Calculated properties

Compound; Space group; System; experiment; Functional; Remark; Result
B2O6TlY; #148; -; -; r2SCAN meta-GGA; -; direction-averaged hole mass mh (harmonic mean) 1.435 m0
HIMnO; #26; -; -; CHGNet 0.3.0 (machine-learned potential); -; average volume per atom 18.5 Å3/atom
O2Sc3Sn; #194; -; -; MACE-MPA-0 (machine-learned potential); -; average volume per atom 15.4 Å3/atom
BeHg2ZnTe4; R3m; -; -; MACE-MPA-0 (machine-learned potential); -; wavenumber of the lowest-lying optical phonon at the Brillouin zone centre (negative if imaginary) 21.83 cm⁻¹
MoPd10V; #12; -; -; PET-OMat-S (machine-learned potential); -; compression modulus 176 GPa
In4Se3; #166; -; -; rSCAN; doubtful: it includes the strain energy of another functional's geometry; formation enthalpy -0.48 eV per atom
ordered Zn0.875Hg0.125Se0.875Te0.125; #156; -; -; DFT (PBEsol); -; formation enthalpy -0.55 eV per atom
CaCdSn; #194; -; -; SevenNet-0 (machine-learned potential); -; wavenumber of the lowest-lying optical phonon at the Brillouin zone centre (negative if imaginary) -65.69 cm⁻¹
Cl6Mn2Pb; #162; +2% strain along the [0001] axis, no transverse cell relaxation; -; r2SCAN meta-GGA; doubtful; me* 1.19 m0
Ba5OSb2Te; #123; -; -; HSE06 hybrid DFT; -; compression modulus 34 GPa
ordered Rb3OCl0.5Br0.5; #65; -; -; WC; doubtful: it includes the strain energy of another functional's geometry; formation enthalpy -1.36 eV per atom
Ag3SH2; Immm; -; -; MGGAC; -; DOS within ~0.2 eV of EF 0.111 states/eV per atom
HgLiPtV; #216; -; -; PET-OMat-S+D3(BJ) (machine-learned potential); -; compression modulus 144 GPa
SSe4TeZn6; #21; -; -; DFT-LDA; -; average volume per atom 21.9 Å3/atom
Pb2As2S3Po2; P-3m1; -; -; rVV10; -; "D_calc 7.149 g/cc; mean NN distance 2.921 Å; lattice constant a 4.162 Å; c lattice constant 16.70 Å; mean distance between the arsenic site and the 6 closest atoms 2.900 Å"
InMoO4; #65; -; -; DFT (PBEsol); -; compression modulus 198 GPa
hexagonal Ge3Mn5; #193; +2.4% (0001) biaxial strain, out-of-plane dimension fixed; unstrained Ge3Mn5 (hexagonal Mn5Si3-type (D8_8), P63/mcm): ordered moment = 2.35 μB (powder, for Mn, 50 K, vibrating sample magnetometry); r2SCAN meta-GGA; -; "DOS within ~0.4 eV of EF 0.427 states/eV per atom; spin polarization around the Fermi energy -21.75 %; highest spin magnetic moment among all atomic sites 3.458 μ_B"
tetragonal CsO2; I4/mmm; -; -; WC; -; Fermi velocity averaged over the Fermi surface 0.955 10⁵ m/s
CoHf3; #63; -; -; DFT (PBEsol); -; DOS within ~0.2 eV of EF 1.216 states/eV per atom
S2TeY2; #71; -; -; DFT-LDA; -; average volume per atom 28.2 Å3/atom
CoNiSi4; Pmmn; -1.5% biaxial strain in the (100) plane; -; WC; -; average volume per atom 12.6 Å3/atom
NaScO2; R-3m; on the lattice of NaYbO2; -; DSH; -; calculated Eg 6.92 eV
Ga3Ru7; #12; -; -; HSE06 hybrid DFT; -; DOS within ~0.2 eV of EF 0.386 states/eV per atom
Al3Co4Ir4Rh; #10; -; -; DFT (PBEsol); -; average volume per atom 12.5 Å3/atom
BiFeO6Tl2; #1; ferromagnetic alignment; -; SOGGA; -; net magnetization 0.50 μ_B/atom
CrMnO6Ti; #149; -; -; r2SCAN meta-GGA; not the ground state; average volume per atom 9.6 Å3/atom
Mo15Se19Sn2; #167; ε_biax = -3% in the (0001) plane; -; PET-MAD-S 1.6 (machine-learned potential); without LO-TO splitting; highest Γ-point phonon frequency 278 cm⁻¹
NiOZr3; #63; uniaxial [100] strain of +1%; -; DFT-LDA; -; DOS within ~0.2 eV of EF 0.704 states/eV per atom
HgS; #160; -; "HgS (cinnabar, P3121): longitudinal speed of sound = 2.4 km/s, transverse speed of sound = 1.27 km/s; HgS (phase not stated): Debye temperature = 152 K (calorimetric, extrapolated to 0 K)"; PET-OMat-S (machine-learned potential); -; "stiffness matrix element C44 14.01 GPa; Hill-averaged Poisson ratio 0.350; longitudinal acoustic velocity (polycrystalline average) 3.138 km s⁻¹; polycrystalline shear wave velocity 1.507 km s⁻¹; Debye temperature ΘD from the average sound velocity 168.2 K"
TiNbMo5; Fmm2; -; -; HSE06 hybrid DFT; -; calculated Eg 0.00 eV
Fe2Pd7Pt3; #12; -; -; HSE06 hybrid DFT; -; "DOS within ~0.4 eV of EF 0.502 states/eV per atom; spin polarization around the Fermi energy -48.68 %; highest spin magnetic moment among all atomic sites 3.813 μ_B"
PoSbBr; P3m1; -; -; rev-vdW-DF2; -; compression modulus 27 GPa